First-principles data

* triclinic Al$_{2}$Si$_{4}$S$_{11}$ (space group #2): r²SCAN+D4 calculated energy gap 2.26 eV
* orthorhombic Na$_{4}$Si$_{3}$Ge (space group #25), on the lattice of Na4Ga3Ge: AM05 calculated energy gap 0.00 eV
* orthorhombic Na$_{2}$SiSe$_{3}$ (space group #36), -1% biaxial strain in the (001) plane: PBEsol calculated energy gap 2.14 eV
* monoclinic In$_{5}$Ga$_{3}$P$_{8}$ (space group #12): r²SCAN+SOC calculated energy gap 0.00 eV
* C10H2Cl2O2S2 (space group P21/c), at 4 GPa: N12-SX calculated energy gap 1.07 eV
* monoclinic Mg$_{2}$SnO$_{4}$ (space group #12): HSE06 calculated energy gap 4.14 eV
* tetragonal Mn$_{2}$AlIn (space group #123): WC calculated energy gap 0.00 eV
* In2PAs (space group P-3m1): WC calculated energy gap 0.00 eV
* monoclinic NaLiH$_{2}$S$_{2}$ (space group #6): PBEsol calculated energy gap 3.23 eV
* cubic Li$_{2}$PdAl (space group #216): GW (G0W0@PBEsol) calculated energy gap 0.00 eV
* hexagonal LiIO$_{3}$, +2% uniaxial strain along [0001], other dimensions held: PBEsol calculated energy gap 3.33 eV; vs experiment: unstrained LiIO3 (P63): band gap = 4.0 eV (room-temperature experimental gap)
* rhombohedral AgGaS$_{2}$ (space group #166): SCAN0 calculated energy gap 2.68 eV; vs experiment: AgGaS2 (I-42d): band gap = 2.76 eV (298 K)
* tetragonal Co$_{2}$HfGe$_{2}$ (space group #139): MN12-SX calculated energy gap 0.00 eV
* tetragonal CoPt$_{2}$Ni$_{9}$ (space group #123): PBEsol calculated energy gap 0.00 eV
* hexagonal BaAlBO$_{3}$F$_{2}$ (space group #176), at 4 GPa: TPSS calculated energy gap 6.88 eV; vs experiment: BaAlBO3F2 (P-62c) at ambient pressure: optical gap = 7.52 eV (UV absorption edge)
* Cd2SnSe3S (space group Cm), +1.2% uniaxial strain along [001]: HSE06 calculated energy gap 2.17 eV
* Al6Te2Se3S (space group P3m1), +2% biaxial strain in the (0001) plane, other dimensions held: GLLB-SC calculated energy gap 2.27 eV
* tetragonal Ta$_{4}$P$_{5}$ (space group #87): LDA calculated energy gap 0.00 eV
* monoclinic Sr$_{2}$CPNIBr (space group #6): DD-r²SCANH calculated energy gap 4.69 eV
* monoclinic Y$_{3}$ScBi$_{4}$O$_{12}$ (space group #6): HSE06 calculated energy gap 3.40 eV
* C4H12Br4CuN2 (space group C2/c), at 3 GPa: rVV10 calculated energy gap 0.37 eV
* hexagonal ZrO (space group #189), at 20 GPa: HSE06 calculated energy gap 0.00 eV
* wurtzite InAs (space group #186): HSE06 calculated energy gap 0.47 eV; vs experiment: InAs (wurtzite, P63mc): band gap = 0.48 eV (nanostructure, 10 K, polarized photocurrent spectroscopy)
* Co8Pt (space group I4/mmm): HSE12s (remark: doubtful: it relaxed to a cell whose proportions differ from the given one's by over 8%) calculated energy gap 0.00 eV